Computed values

Task: estimate the r2SCAN+D3(BJ) result for Zr3C2As [P63/mmc] (on the lattice of Ti3C2As).
Answer: calculated band gap 0.0 eV

Task: estimate the r2SCAN+SOC result for Tl2SCl4IBr [I4mm] (keeping the Cs2SCl4IBr lattice).
Answer: calculated band gap 1.6 eV

Task: estimate the r2SCAN0 result for CsHSe [P21/m].
Answer: calculated band gap 4.6 eV

Task: estimate the PBEsol result for Ti2Pd2GeSi [R3m] (+2.4% biaxial strain in the (0001) plane).
Answer: calculated band gap 0.5 eV

Task: estimate the HSE06 result for Na3TaSSe3 [R3m] (keeping the Ag3TaSSe3 lattice).
Answer: calculated band gap 3.5 eV

Task: estimate the DD-r2SCANH+SOC result for BaYCuSe3 [Cmcm] (biaxial ε∥ = -3%, (001) plane).
Answer: calculated band gap 1.9 eV

Q: What does mBJ give for K2CaCdSb2 [P-4m2]?
A: The calculated band gap is 1.5 eV.

Q: What does mBEEF give for Zn2Ga2O5 [R3m] (biaxial ε∥ = -1.5%, (10-10) plane)?
A: The calculated band gap is 1.9 eV.

Task: estimate the PBEsol+D3(BJ) result for Cu2Bi2O2SSe [P4mm] (+1.2% axial strain in the [001] direction).
Answer: calculated band gap 0.6 eV
Experiment gives unstrained BiCuOS0.5Se0.5 (alloy, P4/nmm) a band gap of 0.89 eV (infrared diffuse reflectance).

Q: What does HSE06 give for Cu2GeS3 [Imm2] (remark: doubtful)?
A: The calculated band gap is 0.6 eV.
Experiment gives Cu2GeS3 (Cc) a band gap of 1.59 eV (exciton photoluminescence).

Q: What does HISS give for Zr4Si2CN [P-3m1]?
A: The calculated band gap is 0.0 eV.

Q: What does AM05 give for TiCrNiAl [F-43m] (+2.4% axial strain in the [001] direction)?
A: The calculated band gap is 0.0 eV.

Q: What does HSE12s give for Mn2RhB2 [Cmmm]?
A: The calculated band gap is 0.0 eV.

Task: estimate the HSE12s result for Ru2Mo3N5 [P-6m2].
Answer: calculated band gap 0.0 eV

Task: estimate the GW (G0W0 from HSE06) result for Na3In3SeS5 [P31m] (at 1 GPa).
Answer: calculated band gap 3.3 eV

Q: What does rVV10 give for ZrPtSSe3 [Pm] (remark: doubtful: the gap is so narrow that the bands may be crossed or inverted)?
A: The calculated band gap is 0.1 eV.

Q: What does HSE06 give for Mg2STe [R3m]?
A: The calculated band gap is 2.4 eV.

Q: What does r2SCAN give for Sc2O3 [C2/m]?
A: The calculated band gap is 4.4 eV.
Experiment gives Sc2O3 (Ia-3) a band gap of 5.7 eV.

Q: What does DSH give for Sr2SnO4 [P21/m] (under 4 GPa pressure)?
A: The calculated band gap is 6.0 eV.
In the lab, Sr2SnO4 (Cmce) at ambient pressure shows an optical gap of 4.6 eV (roughly, at an unstated temperature, by optical absorption).

Task: estimate the PBEsol+DMFT result for ZrTiNbAu [P4mm].
Answer: calculated band gap 0.0 eV

Task: estimate the HSE06 result for CsGaF4 [P4/mmm].
Answer: calculated band gap 7.7 eV

Task: estimate the PBEsol result for MgRhZn [Imma] (keeping the MgAgZn lattice).
Answer: calculated band gap 0.0 eV

Q: What does EV93 give for NaPtPS2O2 [Ima2]?
A: The calculated band gap is 2.0 eV.

Q: What does rev-vdW-DF2 give for CsScS2 [P-3m1]?
A: The calculated band gap is 1.6 eV.

Q: What does HSE06 give for SiGeO4 [P1]?
A: The calculated band gap is 6.4 eV.

Q: What does HSE06 give for GaB2P2Sb [P3m1]?
A: The calculated band gap is 0.9 eV.

Task: estimate the HSE06 result for NiAgCu2 [P4mm].
Answer: calculated band gap 0.0 eV

Q: What does rVV10 give for Bi3InS6 [R3m] (under biaxial strain of +4.5% in the (0001) plane, other dimensions fixed)?
A: The calculated band gap is 0.5 eV.

Q: What does PBEsol give for PtPbPO6 [P312]?
A: The calculated band gap is 0.0 eV.

Task: estimate the r2SCAN+rVV10 result for PbBrI [P21/m] (biaxial ε∥ = +2%, (100) plane).
Answer: calculated band gap 2.7 eV

Task: estimate the DD-PBE0 result for BaRuCdH6 [Cm].
Answer: calculated band gap 2.2 eV

Task: estimate the DD-RSH-CAM result for KSr2Nb3O10 [P4/mmm].
Answer: calculated band gap 4.2 eV